Simulation summary

ScHfZr2N4 (P2/m) / SevenNet-l3i5 (machine-learned potential) / cell volume per atom: 12 Å^3/atom
Ga3Al3As4Sb2 (P3m1) / HSE06 / cell volume per atom: 25 Å^3/atom
ordered Sn2.5Si0.5C2 (Cm), under 8 GPa / PBEsol / cell volume per atom: 16 Å^3/atom
Al2Te3 (I41md) / r²SCAN / cell volume per atom: 36 Å^3/atom
Li2ZnBr2I2 (P1), +1% [010] uniaxial strain / MACE-MPA-0 (machine-learned potential) / cell volume per atom: 33 Å^3/atom
TiSSe (C2), C2-type ordering / PBEsol / cell volume per atom: 25 Å^3/atom
YTaBi2O8 (Imm2) / SevenNet-0 (machine-learned potential) / cell volume per atom: 15 Å^3/atom
SrPtGa2Ge (I4mm), under 10 GPa / PBEsol / cell volume per atom: 18 Å^3/atom
La2PdAs2 (P63/mmc), +2% biaxial strain in the (0001) plane / PET-OMAD-S (machine-learned potential) / cell volume per atom: 25 Å^3/atom
Li2GeF6 (R3) / r²SCAN / cell volume per atom: 11 Å^3/atom; vs experiment: Li2GeF6 (P321): volume 10.48 Å³/atom (diffraction)
C18H10Te4 (P-1) / rVV10 / cell volume per atom: 13 Å^3/atom
Zr2Mn (I4/mmm) / LDA / cell volume per atom: 17 Å^3/atom
TiRu6Si5 (Cmmm), -1% [010] uniaxial strain / r²SCAN / cell volume per atom: 13 Å^3/atom
PbCdSnTe3 (P3m1) / vdW-DF3-opt2 / cell volume per atom: 31 Å^3/atom
antiperovskite Ti3AlN, (111)-plane biaxial strain: -3% / PET-OMAD-S (machine-learned potential) / cell volume per atom: 13 Å^3/atom
NbMo3S7Se (P3m1) / rVV10 / cell volume per atom: 19 Å^3/atom
Fe5Co2Pt (R3m), (0001)-plane biaxial strain: +1.5% / PBEsol / cell volume per atom: 12 Å^3/atom
Sr2ZrHfO6 (Fm-3m) / LDA+U / cell volume per atom: 14 Å^3/atom
TaW2Cu (Fm-3m) / r²SCAN / cell volume per atom: 16 Å^3/atom
LaYAg3Zn (Cm) / PBEsol / cell volume per atom: 22 Å^3/atom
Ga4Al3P2As5 (Imm2) / r²SCAN / cell volume per atom: 22 Å^3/atom
YIrAl (P-62m) / PBEsol / cell volume per atom: 19 Å^3/atom
Ba2PdAu3Ga4 (P-4m2) / PET-OMat-S (machine-learned potential) / cell volume per atom: 23 Å^3/atom
Fe11Si5 (Pm-3m) / HSE06 (remark: doubtful) / cell volume per atom: 12 Å^3/atom